1. orthorhombic NbCuCs2Se4 [Fddd]: r2SCANh volume 34.4 Å^3/atom; vs experiment: volume 33.39 Å³/atom (293 K, diffraction)
2. zircon-type lutetium phosphate: r2SCAN+D3 volume 11.4 Å^3/atom; vs experiment: volume 11.45 Å³/atom (diffraction)
3. tetragonal Ag2Y [I4/mmm]: PET-OMat (a learned potential that was trained on PBE), at its own relaxed structure and not DFT's volume 21.7 Å^3/atom
4. monoclinic CdNa2Ge2S6 [Cc]: r2SCAN0 volume 24.2 Å^3/atom; vs experiment: volume 23.93 Å³/atom (293 K, diffraction)
5. cubic CdTm2S4 [Fd-3m]: BEEF-vdW volume 25.2 Å^3/atom
6. α-silver gallium oxide [R-3m]: revPBE+D3 volume 12.1 Å^3/atom; vs experiment: AgGaO2 (Pna21): volume 13.59 Å³/atom (293 K, diffraction)
7. Mo2BC [Cmcm]: optB86b-vdW volume 10.3 Å^3/atom
8. monoclinic strontium chromate (SrCrO4) [P21/c]: RPBE volume 15.9 Å^3/atom; vs experiment: volume 14.26 Å³/atom (diffraction)
9. orthorhombic LaScO3 [Pnma]: HSEsol volume 12.9 Å^3/atom; vs experiment: volume 13.31 Å³/atom (diffraction)
10. spinel trinickel tetrasulfide: revPBE volume 15.4 Å^3/atom; vs experiment: volume 16.05 Å³/atom (diffraction)
11. V2GeC [P63/mmc]: vdW-DF2 volume 12.8 Å^3/atom
12. monoclinic Ta2Ba3Se9 [P21/c]: LAK volume 30.8 Å^3/atom; vs experiment: volume 28.37 Å³/atom (273 K, diffraction)
13. YbP [Fm-3m]: BLYP volume 23.6 Å^3/atom; vs experiment: volume 21.39 Å³/atom (diffraction)
14. orthorhombic BaI2 [Pnma]: HSE volume 43.5 Å^3/atom; vs experiment: volume 42.18 Å³/atom (diffraction)
15. orthorhombic Ba4B11O20F [Cmc21]: HSE volume 12.2 Å^3/atom; vs experiment: volume 12.04 Å³/atom (296 K, diffraction)
16. rhombohedral lithium nitrate (LiNO3) [R-3c]: r2SCANh volume 9.4 Å^3/atom
17. AlVTe2O8 [P21/c]: PBE0 volume 13.5 Å^3/atom; vs experiment: volume 13.05 Å³/atom (298 K, diffraction)
18. A15 GaCr3 [Pm-3n]: revTPSS volume 11.7 Å^3/atom; vs experiment: volume 12.58 Å³/atom (diffraction)
19. pyrochlore lanthanum hafnate [Fd-3m]: revPBE+D3 volume 14.2 Å^3/atom
20. monoclinic calcium metavanadate (CaV2O6) [C2/m]: revTPSS (remark: it relaxed far from the starting structure) volume 15.5 Å^3/atom
21. B2 AgMg: LAK volume 19.1 Å^3/atom; vs experiment: volume 17.64 Å³/atom (diffraction)
22. orthorhombic lead tetraborate (PbB4O7) [Pmn21]: r2SCAN+rVV10 volume 8.5 Å^3/atom; vs experiment: volume 8.58 Å³/atom (293 K, diffraction)
23. B2 PdAl [Pm-3m]: r2SCAN+rVV10 volume 14.1 Å^3/atom
24. δ-TaN [Fm-3m]: HSE volume 10.5 Å^3/atom; vs experiment: TaN (P6/mmm): volume 11.28 Å³/atom (diffraction)
25. CsCl-type AuY: GGA-PBEsol volume 22.4 Å^3/atom; vs experiment: volume 22.54 Å³/atom (diffraction)
26. Ca3Ga3TaSi2O14 [P321]: B3LYP volume 12.7 Å^3/atom; vs experiment: volume 12.34 Å³/atom (293 K, diffraction)
27. tetragonal lanthanum oxybromide (LaOBr) [P4/nmm]: PBE+D3 volume 21.1 Å^3/atom; vs experiment: volume 21.07 Å³/atom (diffraction)
28. Cs2TlAgBr6 [Fm-3m]: revTPSS volume 34.7 Å^3/atom
29. rhombohedral zinc silicate (Zn2SiO4) [R-3]: RPBE volume 13.3 Å^3/atom; vs experiment: volume 12.42 Å³/atom (diffraction)
30. chalcopyrite cadmium germanium arsenide: revPBE+D3 volume 24.8 Å^3/atom
31. MAX-phase Ti2GeC: DFT-LDA volume 12.7 Å^3/atom
32. MgBr2 [P-3m1]: PET-MAD (a learned potential that was trained on r2SCAN), at its own relaxed structure and not DFT's volume 28.1 Å^3/atom